First-principles data

| Crystal | Space group | Case | experiment | Functional | Remark | Result |
|---|---|---|---|---|---|---|
| AlCuTe₂ | I4̄2d, #122 | - | - | r2SCAN meta-GGA | - | electronic permittivity by r2SCAN 8.57 |
| CMo₂ | Pbcn, #60 | - | bulk modulus = 307 GPa (by high-pressure x-ray diffraction) | DFT-LDA | - | bulk modulus 330 GPa |
| hollandite O₂Ti | I4/m, #87 | temperature: 300 | O2Ti (tetragonal): thermal conductivity = 8.4 W/(m K) (single crystal, in the basal plane, 298 K) | r2SCAN+U | - | lattice thermal conductivity in its best direction at 300 K by the Boltzmann equation in r2SCAN+U 9.17 W/(m K); mean lattice thermal conductivity with one isotope of each element at 300 K by the Boltzmann equation in r2SCAN+U 6.06 W/(m K); share of the heat-carrying phonons' scattering that is by four-phonon collisions at 300 K by the Boltzmann equation in r2SCAN+U 13.7 %; free path beyond which half of the heat is carried at 300 K by the Boltzmann equation in r2SCAN+U 32.4 nm; lattice thermal conductivity along a at 300 K by the Boltzmann equation in r2SCAN+U 4.49 W/(m K); lattice thermal conductivity along b at 300 K by the Boltzmann equation in r2SCAN+U 4.49 W/(m K) |
| BiO₃Tb | R3c, #161 | - | - | HSE06 hybrid DFT | 4f levels left out | calculated least direct gap 4.71 eV; calculated band gap with spin-orbit coupling 4.16 eV |
| Ac₂AgSbSe₅ | Pnma, #62 | - | - | r2SCAN+rVV10 | - | formation energy -1.36 eV/atom |
| Ba₂C₆F₅Sr | P6̄m2, #187 | - | - | r2SCAN meta-GGA | - | shear modulus 48 GPa; Young's modulus 126 GPa |
| Bi₄Nb₁₂O₁₃Ta₆ | P4/mmm, #123 | - | - | r2SCAN meta-GGA | - | energy above competing phases 63 meV/atom; cohesive energy 6.48 eV/atom; states at Fermi level 0.41 per eV per atom |
| RaSe₇Tl₄ | Pmn2₁, #31 | - | - | r2SCAN+rVV10 | - | density 7.20 g/cm³; energy above competing phases 63 meV/atom; cohesive energy 3.09 eV/atom |
| ScZr₂ | R3̄m, #166 | spin-orbit: if heavy | - | r2SCAN with the coupling to phonons | - | Sommerfeld coefficient γ in r2SCAN, with any correction for spin-orbit coupling 16.38 mJ/(mol K²) |
| AlNOZn | Pna2₁, #33 | - | - | r2SCANh | - | formation energy -1.72 eV/atom |
| Dy4Mg2HfZrO12 | P-1 | start: r²SCAN | - | GW (G0W0@r2SCAN) | 4f levels left out | calculated band gap 7.00 eV |
| B₂HfO₆Sr | R3̄, #148 | - | - | r2SCAN meta-GGA | - | net magnetic moment 0.00 μB/atom |
| Ga2PSe | P3m1 | - | - | r2SCAN, static, by perturbation theory | - | powder-averaged static d 72.00 pm/V; largest static d for like polarisations 145.09 pm/V |
| HfPdZr₂ | Cmcm, #63 | - | - | r2SCAN meta-GGA | - | net magnetic moment 0.00 μB/atom |
| NiAs-type NbS | P63/mmc | - | - | r2SCAN meta-GGA | - | net magnetic moment 0.00 μB/atom |
| Rb2Na2Sn2Sb2BrCl | R3m | - | - | a learned potential | - | height above the crystal of the lowest other structure that a search finds, as a learned potential, and not DFT, relaxes both -12 meV per atom |
| CN₄Si₂ | P6₃/m, #176 | - | - | r2SCAN+rVV10 | - | bulk modulus 177 GPa |
| alpha-NbO₂ | I4₁/a, #88 | - | band gap = 0.88 eV | HSE06 hybrid DFT | - | calculated band gap 1.51 eV |
| CuGa₂Nb | P4/mmm, #123 | (211) facet | - | r2SCAN meta-GGA | - | work function 4.31 eV |
| AsCs₃Te₃ | R3m, #160 | (101̄1) facet | - | r2SCAN+rVV10 | may be polar | surface energy 0.35 J/m2 |
| BCuS₂ | R3c, #161 | - | - | AMSET (on r2SCAN's bands) | - | mobility of electrons in the photodiode 9.8 cm²/(V s); mobility of holes in the photodiode 7.8 cm²/(V s) |
| NiSSe | F4̄3m, #216 | - | - | r2SCAN+rVV10, Reuss's bound at 300 K | - | Reuss bulk modulus at 300 K by r2SCAN 56.4 GPa |
| AlTb₂ | P6₃/mmc, #194 | - | - | GGA-PBEsol | - | shear modulus 25 GPa; Young's modulus 65 GPa |
| BaCuNd₃Te₄ | R3m, #160 | - | - | r2SCAN meta-GGA | - | shear modulus 23 GPa; Young's modulus 60 GPa |